When Pb4FeSb6S14 (P21/c) is calculated with HSEsol, the theoretical minimum vertical gap between the valence and conduction bands is 1.82 eV.
When geikielite (MgO<sub>3</sub>Ti) is calculated with r²SCAN+rVV10, the theoretical minimum vertical gap between the valence and conduction bands is 4.08 eV. As measured, it has a band gap of 3.7 eV (298 K).
We ran HSE06 on Cs<sub>2</sub>Hg<sub>6</sub>S<sub>7</sub> (P4<sub>2</sub>nm) and found that its theoretical minimum vertical gap between the valence and conduction bands is 1.43 eV. In experiments on Cs2Hg6S7 (P42nm), the band gap is 1.61 eV.
When m-O<sub>2</sub>Zr is calculated with SCAN, the theoretical minimum vertical gap between the valence and conduction bands is 4.17 eV. Experiment gives it a smallest direct gap of 5.3 eV (monoclinic, electron energy loss spectroscopy).
We ran r²SCAN0 on B<sub>4</sub>O<sub>7</sub>Sr (Pmn2<sub>1</sub>) and found that its theoretical minimum vertical gap between the valence and conduction bands is 10.88 eV.
When BaGa4Se7 (Pc) (on the r2SCAN+rVV10 structure) is calculated with TASK, the theoretical minimum vertical gap between the valence and conduction bands is 2.84 eV. In experiments on it, the band gap is 2.64 eV.
We ran r²SCANh on perovskite CaCl<sub>3</sub>Cs (cell and ions relaxed in r2SCAN+rVV10) and found that its theoretical minimum vertical gap between the valence and conduction bands is 7.17 eV.
We ran r2SCAN on cubic spinel Ge<sub>3</sub>N<sub>4</sub> and found that its theoretical minimum vertical gap between the valence and conduction bands is 2.71 eV.
When ferroelectric P<sub>2</sub>S<sub>6</sub>Sn<sub>2</sub> (at the r2SCAN geometry) is calculated with PBE0 (remark: it relaxed far from the starting structure), the theoretical minimum vertical gap between the valence and conduction bands is 3.57 eV.
We ran HSE06 with spin-orbit coupling on Ag<sub>2</sub>NbP<sub>2</sub>S<sub>8</sub> (Pnma) (at the r2SCAN geometry) and found that its theoretical minimum vertical gap between the valence and conduction bands is 2.70 eV.
When phenakite-type BeF<sub>4</sub>Li<sub>2</sub> is calculated with B3LYP, the theoretical minimum vertical gap between the valence and conduction bands is 10.18 eV.
When FeNbSb half-Heusler is calculated with HSE06, corrected for spin-orbit coupling, the theoretical minimum vertical gap between the valence and conduction bands is 2.15 eV.
We ran r²SCANh on lorándite AsS<sub>2</sub>Tl (cell and ions relaxed in r2SCAN+rVV10) and found that its theoretical minimum vertical gap between the valence and conduction bands is 2.45 eV. Experimentally, AsS2Tl (P21/c) has a band gap of 1.8 eV (lorandite).
When CsO<sub>12</sub>Se<sub>2</sub>Ta<sub>3</sub> (P-3m1) (at the r2SCAN geometry) is calculated with QSGW, the theoretical minimum vertical gap between the valence and conduction bands is 6.02 eV.
We ran PBE0 on Bi<sub>4</sub>Ge<sub>3</sub>O<sub>12</sub> (I-43d) (at the r2SCAN geometry) and found that its theoretical minimum vertical gap between the valence and conduction bands is 5.71 eV. In the lab, it shows a band gap of 4.1 eV (eulytite, 298 K, approximate value).
We ran DD-r²SCANH with spin-orbit coupling on defect chalcopyrite HgIn<sub>2</sub>Te<sub>4</sub> (cell and ions relaxed in r2SCAN+rVV10) and found that its theoretical minimum vertical gap between the valence and conduction bands is 1.15 eV. In experiments on it, the band gap is 0.86 eV (defect chalcopyrite (uncertain), 298 K).